First-principles data

HSEsol run on Ge2SiN4 (Pm) finished: computed widest gap near the Fermi level = 4.300 eV, computed gap between filled and empty levels = 4.300 eV
hybrid DFT (HSE06) run on Ga₂AlP₃ (P3m1), neutral point defect v_{Al} (site 2 of 2), 48 atoms per supercell (remark: doubtful: the moment doesn't fit the electron count, so bands are partly filled on this k-mesh) finished: computed widest gap near the Fermi level = 1.112 eV, computed gap between filled and empty levels = 0.000 eV, net spin moment of the cell = 1.5 μB, largest spin moment on one atom = 0.278 μB
hybrid DFT (HSE06) run on BiSbTe3, neutral Te vacancy (next to 1 Bi and 2 Sb) in a sheet, 20-atom cell finished: computed widest gap near the Fermi level = 0.560 eV, computed gap between filled and empty levels = 0.406 eV
vdW-DF-C09 run on Si₇Ge (Cm) finished: computed widest gap near the Fermi level = 0.337 eV, computed gap between filled and empty levels = 0.337 eV
DFT (r2SCAN) run on InAl₄P₃As₂ (Imm2), point defect Ge_{Al} (site 3 of 4), substitution level 1/12 finished: computed widest gap near the Fermi level = 1.222 eV, computed gap between filled and empty levels = 0.000 eV
hybrid DFT (HSE06) run on Na3As-type Na₃Sb finished: computed widest gap near the Fermi level = 1.091 eV, computed gap between filled and empty levels = 1.091 eV; vs observed: band gap 1.1 eV (hexagonal, n-type photocathode)
DFT (LDA) run on GeBi₄Te₇ (P-3m1) finished: computed widest gap near the Fermi level = 0.423 eV, computed gap between filled and empty levels = 0.423 eV; vs observed: band gap 0.21 eV (powder, temperature dependence of resistivity in the intrinsic region)
DFT-PBE run on MgCdZn₂S₄ (R3m) finished: computed widest gap near the Fermi level = 1.609 eV, computed gap between filled and empty levels = 1.609 eV
DFT (r2SCAN) run on PbSn4Te5 (I4/mmm), neutral Sn vacancy (site 1 of 2), 30-atom cell finished: computed widest gap near the Fermi level = 0.490 eV, computed gap between filled and empty levels = 0.000 eV
AM05 run on Bi3V3N8 (Pm) finished: computed widest gap near the Fermi level = 0.735 eV, computed gap between filled and empty levels = 0.735 eV
DFT-PBE run on quartz (SiO₂) (P3₂21) finished: computed widest gap near the Fermi level = 6.519 eV, computed gap between filled and empty levels = 6.519 eV; vs observed: band gap 8.9 eV (hexagonal, direct)
HSE06@PBE run on Ge₃Si₃N₈ (P-6) finished: computed widest gap near the Fermi level = 4.751 eV, computed gap between filled and empty levels = 4.751 eV